Calculations on CoCuNi in P3m1, #156 with MACE-MPA-0 (machine-learned potential) yield a bulk modulus K of 172 GPa.
Calculations on Pb3Ti2SnO9 in Pm, #6 with PBE yield an average electron effective mass of 1.54 m₀.
Calculations on In3GaSe3S in P3m1 with PBE+D3(BJ) yield a minimum optical phonon frequency ω_min at the Γ point (imaginary modes negative) of 19.53 cm^-1.
With PBEsol, we obtain for MgMoO4 in Cmcm, #63 a directionally averaged hole effective mass (harmonic mean) of 1.354 m₀, an isotropic shear modulus μ (Hill approximation) of 40.93 GPa, an isotropic Young's modulus in the Voigt–Reuss–Hill (VRH) scheme of 100.6 GPa, a Voigt-Reuss-Hill Poisson ratio ν_VRH of 0.229 and a speed of sound (longitudinal, polycrystalline) of 5.466 km/s.
With MACE-MPA-0 (machine-learned potential), we obtain for rock-salt ZrN in Fm-3m (+1.5% uniaxial strain along [001]) a minimum optical phonon frequency ω_min at the Γ point (imaginary modes negative) of 387.5 cm^-1.
Calculations on alpha-quartz SiO2 in P3221 with LDA yield a structural energy difference relative to the P41212 form of -12.48 meV per atom.
With PET-MAD-S 1.6 (machine-learned potential), we obtain for Cd3HgZn2S6 in P3m1, #156 a mean atomic volume of 23.5 Å3/atom.
With PBEsol, we obtain for AlAgO3 in Pm-3m, #221 (remark: doubtful) an enthalpy of formation of -0.03 eV/atom.
With PBE, we obtain for BaAg2ZrTe4 in Cmm2, #35 a mean atomic volume of 35.8 Å3/atom.
With SevenNet-l3i5 (machine-learned potential), we obtain for VCrRu2N4 in P3m1, #156 (remark: doubtful: it relaxed to a cell whose proportions differ from the given one's by over 8%; without LO-TO splitting) an ω_max(Γ) of 788 cm^-1.
Calculations on Zn2HfGeO6 in R3 with PBE yield a mean atomic volume of 10.9 Å3/atom.
With r2SCAN, we obtain for GaAl5P3As3 in P3m1 (-1% biaxial strain in the (0001) plane) a directionally averaged hole effective mass (harmonic mean) of 0.328 m₀, an E_strained − E_unstrained of 2.567 meV per atom and a half-trace of the in-plane stress tensor (compression negative) of -1.927 GPa.
With PBEsol, we obtain for Bi-I (-1.5% uniaxial strain along [1-100]) a mean atomic volume of 34.2 Å3/atom. In the lab, unstrained Bi (R-3m) shows a volume of 35.39 Å³/atom (diffraction).
Calculations on Ti3CN2 in P-3m1, #164 with PBE yield a lattice constant a of 3.026 Å, a length of lattice vector c of 7.408 Å, a density ρ of 5.192 g/cm3, an average nearest-neighbor distance ⟨dNN⟩ of 2.128 Å, a minimum first-shell distance around C of 2.133 Å and a largest C–ligand distance in the first coordination shell of 2.133 Å.
Calculations on MgSc2SiO6 in P-6m2, #187 with PBE (remark: without LO-TO splitting) yield an ω_max(Γ) of 1008 cm^-1.
Calculations on Cu4In3Sn in Pmm2 (-2.4% uniaxial strain along [001]) with r2SCAN (remark: doubtful) yield an E_strained − E_unstrained of 3.249 meV per atom.
Calculations on FeCoPtNi in Pmmm (-1.5% uniaxial strain along [010]) with PBEsol yield a largest Ni–ligand distance in the first coordination shell of 2.591 Å and an average strain perpendicular to the loading direction of 0.583 %.
With LDA, we obtain for GeSi2O6 in C2, #5 (-0.8% uniaxial strain along [001]) an average electron effective mass of 0.59 m₀.
With r2SCAN, we obtain for TiGe in P63/mmc, #194 a mean atomic volume of 17.9 Å3/atom.
With PBE, we obtain for Na2LiClBr2 in P3m1 an enthalpy of formation of -1.70 eV/atom.
Calculations on ordered Ga0.2In0.8P in Imm2, #44 (at 0.5 GPa) with PBEsol yield a directionally averaged hole effective mass (harmonic mean) of 0.145 m₀.
With LDA, we obtain for Ge2In2O5 in P-3m1, #164 a mean atomic volume of 13.0 Å3/atom.
Calculations on ZrGeO4 in P4/nbm, #125 with PBEsol yield a Debye temperature ΘD from the average sound velocity of 548.2 K.
With HSE06@PBE, we obtain for ordered KTa0.5Nb0.5O3 in P4/mmm, #123 a theoretical lowest direct band-gap energy E_dir of 3.821 eV.